Simulation summary

Within r2SCAN+rVV10, TcBr4 (technetium(IV) bromide) [P2/m] is found to have a volume per atom of 27.7 Å³ per atom. Measurements on TcBr4 (Pbca) find a volume of 28.38 Å³/atom (157 K, diffraction). MnPtAs [P4/nmm] was studied in DFT (PBE), where its volume per atom equals 16.5 Å³ per atom. ThUC2 [I41/amd] was studied in DFT (r2SCAN), where its bulk modulus B equals 141 GPa. CrO(OH) [P213] was studied in PBE+U, where its crystallographic density Dx equals 4.57 g/cm^3. In the lab, CrO(OH) (bracewellite, Pnma) shows a density of 4.47 g/cm³ (single crystal).